| formula | space group | case | experiment | method | result |
|---|---|---|---|---|---|
| monoclinic MgCdZn₂O₄ | Pm | Zn-site B (site 2 of 2), site fraction 1/8 | - | DFT-PBEsol | lattice constant a 5.337 Å; lattice constant b 3.253 Å; lattice constant c 5.686 Å; mean distance from the doped site to its 4 nearest neighbours 1.524 Å; change in volume per atom -3.453 % |
| ordered In0.375Ga0.625N | P3m1 | substitutional Al impurity at the Ga site (Al_Ga) (site 3 of 5), substitution level 1/15 | - | DFT-r2SCAN | lattice constant a 3.313 Å; lattice constant c 21.75 Å; mean distance from the doped site to its 4 nearest neighbours 1.931 Å; change in volume per atom -0.370 % |
| CuMnSb | I-4m2 | substitutional Sn impurity at the Sb site (Sn_Sb), substitution level 1/8 | - | DFT-PBEsol | lattice constant a 4.250 Å; lattice constant c 5.898 Å; mean distance from the doped site to its 4 nearest neighbours 2.592 Å; change in volume per atom -0.381 % |
| WMoSe3Te | P3m1 | I substituting for Se (site 6 of 6), 5.56% I | - | rev-vdW-DF2 | lattice constant a 3.372 Å; mean distance from the doped site to its 3 nearest neighbours 2.779 Å; change in volume per atom 0.893 % |
| Hg5SSe2Te2 | Cm | Bi substituting for Hg (next to 3 Se and 1 Te), 1 in 15 | - | DFT-PBEsol | lattice constant a 7.702 Å; lattice constant b 4.447 Å; lattice constant c 18.25 Å; mean distance from the doped site to its 4 nearest neighbours 2.890 Å; change in volume per atom 2.182 % |
| ordered Zr0.5Ti0.5Pb | Pmma | substitutional W impurity at the Ti site (W_Ti), 12.5% W substitution | - | DFT (LDA) | lattice constant a 8.352 Å; lattice constant b 4.071 Å; lattice constant c 5.043 Å; mean distance from the doped site to its 12 nearest neighbours 3.120 Å; change in volume per atom -0.145 % |
| C15 HfZn2 | - | - | a = 7.32 Å (experimental value quoted from Drašner and Blažina) | DFT-PBE | lattice constant a 7.346 Å |
| MgZn5O6 | R3 | substitutional Cl impurity at the O site (Cl_O) (site 4 of 4), 8.33% Cl substitution | - | DFT-r2SCAN | lattice constant a 5.719 Å; lattice constant c 16.00 Å; mean distance from the doped site to its 4 nearest neighbours 2.457 Å; change in volume per atom 6.118 % |
| ordered MgSn0.5Ge0.5O3 | R3 | substitutional Sb impurity at the Ge site (Sb_Ge), substitution level 1/4 | - | DFT-PBE | lattice constant a 5.239 Å; lattice constant c 14.12 Å; mean distance from the doped site to its 6 nearest neighbours 2.108 Å; change in volume per atom 3.006 % |
| C49 TiSi2 | Cmcm | - | TiSi2 (Cmcm): a = 3.55, b = 13.49, c = 3.55 Å (film, X-ray diffraction, on the paper's own axes) | DFT-PBEsol | lattice constant a 3.517 Å; lattice constant b 13.35 Å; lattice constant c 3.557 Å |
| PdNiSi2 | P2_1/m | - | - | DFT-PBE | lattice constant a 5.419 Å; lattice constant b 3.412 Å; lattice constant c 5.923 Å; density 6.711 g/cm³; mean distance to the nearest neighbour 2.350 Å; β of the conventional cell 90.44 ° |
| MgCuZn | Imma | substitutional Cd impurity at the Mg site (Cd_Mg), 12.5% Cd substitution | - | DFT-PBEsol | lattice constant a 5.000 Å; lattice constant b 5.044 Å; lattice constant c 7.003 Å; mean distance from the doped site to its 16 nearest neighbours 2.967 Å; change in volume per atom -0.079 % |
| LaFeSi | P4/nmm | substitutional Co impurity at the Fe site (Co_Fe), substitution level 1/8 | - | DFT-PBE | lattice constant a 4.075 Å; lattice constant c 7.261 Å; mean distance from the doped site to its 4 nearest neighbours 2.338 Å; change in volume per atom 0.001 % |
| Si2CGe | P3m1 | - | - | DFT-PBEsol | lattice constant a 3.439 Å; lattice constant c 11.76 Å |
| Ta2NbCN2 | P1 | - | - | DFT-PBE | lattice constant a 2.936 Å; lattice constant b 5.221 Å; lattice constant c 5.298 Å |
| CdI2-type SnSe2 | - | substitutional In impurity at the Sn site (In_Sn), substitution level 1/9 | - | PBE+D3(BJ) | lattice constant a 3.867 Å; lattice constant c 5.836 Å; mean distance from the doped site to its 6 nearest neighbours 2.770 Å; change in volume per atom -1.347 % |